Simulation summary

rhombohedral S8Sn3Zr [No. 166], (0001) biaxial strain, ε = +1.5% | GGA-PBEsol | wavenumber of the lowest-lying optical phonon at the Brillouin zone centre (negative if imaginary): -28.25 1/cm
monoclinic Al6AsP2Sb3 [No. 8], ε = +1.6% along [001], all other strain components zero | PBE+D3(BJ) | calculated minimum direct band gap: 0.305 eV
tetragonal Al2CoRu [No. 107] | GGA-PBE (remark: doubtful: it includes the strain energy of another functional's geometry) | total energy minus that of the P4/mmm configuration in which 33% of pairs are unlike: -8.286 meV atom⁻¹
SOD-magnesium oxide, (001) biaxial strain, ε = -2% | LAK | calculated bandgap: 3.15 eV; vs experiment: unstrained MgO (Fm-3m): band gap = 7.7 eV (approximate)
Pb2TiTaO6 [P4/mmm], +1.6% uniaxial strain along [110] | GGA-PBE | strain averaged over the two transverse directions: -0.574 %
Gd4NSe3Cl3 [P63mc] | PBE+U | atomic volume: 23.9 Å³ per atom
MnGa [Pm-3m], on the lattice of MnNi | GGA-PBE (remark: doubtful) | DOS within ~0.4 eV of EF: 1.631 states/eV per atom
SnGe11 [P3m1] | GGA-PBEsol (remark: without LO-TO splitting) | maximum zone-center phonon frequency (no LO-TO splitting): 278 1/cm
orthorhombic AgAlCuPt [No. 47], (001) biaxial strain, ε = +1% | GGA-PBEsol (remark: doubtful) | mean in-plane stress σ∥ (positive = tensile): 2.013 GPa
tetragonal NiRu [No. 123], +1.5% shear, axes [001] and [100] | PET-OMAD-S (machine-learned potential) | total energy per atom referenced to zero strain: 1.480 meV atom⁻¹ | stress in shear: 2.646 GPa
cubic CuFeO6Sr2 [No. 225], uniaxially strained by +2.4% along [111] | GGA-PBE | magnetic moment per atom: 0.34 μB/atom
Nb2Se5 [Pmmn] | LDA | DOS within ~0.4 eV of EF: 0.338 states/eV per atom
Ca2TeO5 [C2/c] | GGA-PBEsol | avg. NN distance at the Ca site (7 neighbors): 2.436 angstrom
SSeW, sheet | SCAN (remark: doubtful) | electron affinity: 4.17 eV
CSi2O6 [C2] | GGA-PBEsol | volumetric mass density: 2.947 g cm⁻³ | mean distance to the closest neighbouring atom: 1.484 angstrom | unit cell dimension a: 7.549 angstrom | lattice parameter b: 4.829 angstrom | unit-cell edge length c: 5.076 angstrom | conventional unit-cell parameter β: 91.17 degrees
w-BN [P63mc], at 2 GPa | LDA (remark: without LO-TO splitting) | maximum zone-center phonon frequency (no LO-TO splitting): 1137 1/cm; vs experiment: BN (hexagonal, AA' stacking, P63/mmc) at ambient pressure: highest zone-centre phonon = 1366 cm⁻¹ (Raman spectroscopy)
orthorhombic Co4Nb2TaTi [No. 38], lattice fixed to that of TiTaNb2Ru4 | GGA-PBEsol | mean distance to the closest neighbouring atom: 2.602 angstrom | avg. 1NN shell distance (Co site): 2.862 angstrom
Mg7ZnO8 [P2/m], +1.2% shear strain between [100] and [010] | GGA-PBEsol | directionally averaged hole effective mass (harmonic mean): 2.314 m0 | total energy per atom referenced to zero strain: 0.515 meV atom⁻¹ | stress in shear: 1.468 GPa
delta-tungsten mononitride [No. 187], (0001) biaxial strain, ε = -0.75% | PET-OMAD-S (machine-learned potential) (remark: without LO-TO splitting) | maximum zone-center phonon frequency (no LO-TO splitting): 472 1/cm
tetragonal GaInN2 [No. 115], (001) biaxial strain, ε = -2% | GGA-PBE (remark: without LO-TO splitting) | maximum zone-center phonon frequency (no LO-TO splitting): 614 1/cm
tetragonal Mn4SeTe3 [No. 99], lattice fixed to that of Fe4SeTe3 | rev-vdW-DF2 | DOS within ~0.2 eV of EF: 0.768 states/eV per atom | spin polarisation of the electronic states near the Fermi level: 59.37 % | largest local magnetic moment (spin contribution): 1.607 μB
hexagonal AsN4Sc2Ta [No. 187] | PET-MAD-S 1.6 (machine-learned potential) | wavenumber of the lowest-lying optical phonon at the Brillouin zone centre (negative if imaginary): -115.4 1/cm
Cu3Pt [Pm-3m] | GGA-PBE (remark: doubtful) | average Fermi velocity: 5.985 10⁵ m/s
pyrochlore lutetium hafnate | r²SCAN | atomic volume: 12.6 Å³ per atom
Y2RhZn [P4/mmm], -3% biaxial strain in the (001) plane | MACE-MPA-0 (machine-learned potential) | atomic volume: 21.1 Å³ per atom
hexagonal C2HfSi [No. 186] | r²SCAN | unit cell dimension a: 3.360 angstrom | unit-cell edge length c: 10.73 angstrom | volumetric mass density: 7.303 g cm⁻³ | mean distance to the closest neighbouring atom: 1.947 angstrom
tetragonal InTl [No. 123] | GGA-PBE | atomic volume: 29.0 Å³ per atom
trigonal lead metaantimonate (PbSb2O6) [No. 162], (10-10) biaxial strain, ε = +0.8% | r²SCAN | wavenumber of the lowest-lying optical phonon at the Brillouin zone centre (negative if imaginary): 67.57 1/cm | average high-frequency dielectric constant: 4.066 | long-wavelength index of refraction (isotropic average): 2.017; vs experiment: unstrained PbSb2O6 (P-31m): refractive index = 2.092 (at 589 nm, in the basal plane, immersion in Cargille liquids)
hexagonal Ge2Ni6P [No. 189], 2 GPa | LDA | atomic volume: 10.9 Å³ per atom
cubic perovskite BTO, biaxially strained by +2.4% in the (001) plane, cell otherwise fixed | r²SCAN | effective mass of electrons: 0.68 m0; vs experiment: unstrained BaTiO3 (phase not stated): electron mass = 10 m_e (smallest effective mass, slightly oxygen-deficient)
rock-salt NaBr [Fm-3m] | GGA-PBE | atomic volume: 27.3 Å³ per atom; vs experiment: volume = 26.65 Å³/atom (305 K, diffraction)
CaCu5-type LaCo5 [P6/mmm], +1% biaxial strain in the (0001) plane | GGA-PBEsol | unit cell dimension a: 4.992 angstrom | unit-cell edge length c: 3.887 angstrom | volumetric mass density: 8.582 g cm⁻³ | mean distance to the closest neighbouring atom: 2.497 angstrom | shortest center-to-vertex distance in the La coordination polyhedron: 2.882 angstrom | maximum distance from La to its first-shell neighbors: 3.163 angstrom; vs experiment: unstrained LaCo5 (P6/mmm): a = 5.108, c = 3.95 Å (degassed, hydrogen removed), density = 8.03 g/cm³ (approximate)